DFT results

Al11Se16 in P-4m2 / DFT (r2SCAN) / density: 4.42 g/cm³ / energy above competing phases: 63 meV/atom / cohesive energy: 3.90 eV/atom / states at Fermi level: 0.11 per eV per atom
Ti8C3N4 in C2/m / DFT (r2SCAN) / phonon-limited resistivity at 300 K along the best direction in r2SCAN: 19.70 μΩ cm
changchengite (IrBiS) / hybrid DFT (HSE06) / calculated band gap: 1.41 eV
Cu3Ba2O5 in Cmmm, orthorhombic / r2SCAN+U with independent particles and r2SCAN+U's gap, at long wavelengths / long-wave birefringence by independent particles: 0.890 / long-wave refractive index by independent particles: 2.53
Pb2CuP2O8 in P-1, triclinic / r2SCAN+U / shear modulus: 18 GPa / Young's modulus: 48 GPa
SnZnCu2Te2S2 in C2, monoclinic / r2SCAN+rVV10 / formation energy: -0.38 eV/atom
HfTeS in P3m1, trigonal / r2SCAN+rVV10 / volume: 26.6 Å³/atom
wolframite-type NbScO4, temperature: 300 / hybrid DFT (HSE06) / lattice thermal conductivity in its best direction at 300 K by the Boltzmann equation in HSE06: 10.83 W/(m K) / mean lattice thermal conductivity with one isotope of each element at 300 K by the Boltzmann equation in HSE06: 8.51 W/(m K) / share of the heat-carrying phonons' scattering that is by four-phonon collisions at 300 K by the Boltzmann equation in HSE06: 3.8 % / free path beyond which half of the heat is carried at 300 K by the Boltzmann equation in HSE06: 24.1 nm / lattice thermal conductivity along a at 300 K by the Boltzmann equation in HSE06: 8.80 W/(m K) / lattice thermal conductivity along b at 300 K by the Boltzmann equation in HSE06: 5.90 W/(m K)
Nd2NiO4 in P42/ncm / DFT (r2SCAN) (remark: 4f moments left out) / largest atomic moment: 1.52 μB / magnetisation: 0.00 T / lead of parallel spins over the best other order: -182 meV per magnetic atom [observed: ordered moment = 3.2 μB (low-temperature tetragonal (LTT) Ruddlesden-Popper, powder, for Nd, 1.5 K, earlier experiment)]
BaSe3 in P-421m, tetragonal / r2SCAN+rVV10 / shear modulus: 23 GPa / Young's modulus: 58 GPa
La2W2O9 in P21/c / DFT (r2SCAN) / static dielectric constant: 28.1
Lu4Ba3O9 in R3, rhombohedral / DFT (r2SCAN) / electronic permittivity by r2SCAN: 4.01